Task: estimate the PBEsol result for B1 CaTe.
Answer: mean atomic volume 31.1 Å³/atom
Experimentally, CaTe (Fm-3m) has a volume of 31.93 Å³/atom (diffraction).

Q: What does PET-MAD-S 1.6 (machine-learned potential) give for zinc-blende BeSe (F-43m)?
A: The mean atomic volume is 17.2 Å³/atom.

Q: What does PBE0 give for the lithium scandium sulfide LiScS2 (R-3m, #166) (+1.5% [1-100] uniaxial strain)?
A: The theoretical energy gap is 3.16 eV.

Task: estimate the PET-OMAD-S (machine-learned potential) result for B2 TiRu (Pm-3m) (at 9 GPa).
Answer: longitudinal wave velocity of the polycrystalline aggregate 6.629 km/s, transverse sound velocity v_t of the polycrystalline aggregate 3.583 km/s and Θ_D (elastic) 499.4 K

Task: estimate the PET-OMat-S (machine-learned potential) result for intermetallic TaAl (P4/mmm, #123).
Answer: mean atomic volume 16.8 Å³/atom

Q: What does PBEsol give for InAlPAs (P3m1, #156) (+1.5% biaxial strain parallel to (0001))?
A: The C33 is 132.0 GPa, the C44 is 28.24 GPa, the strain energy is 4.799 meV atom⁻¹, the average in-plane stress (tensile positive) is 2.145 GPa, the Poisson's ratio from the Hill-averaged bulk and shear moduli is 0.271 and the longitudinal wave velocity of the polycrystalline aggregate is 5.085 km/s.

Q: What does PBEsol give for A15 V3Rh (remark: without LO-TO splitting)?
A: The highest optical phonon frequency at Γ is 328 1/cm.

Task: estimate the PBEsol result for InGa2PAs2 (I-4m2, #119) (remark: without LO-TO splitting).
Answer: highest optical phonon frequency at Γ 334 1/cm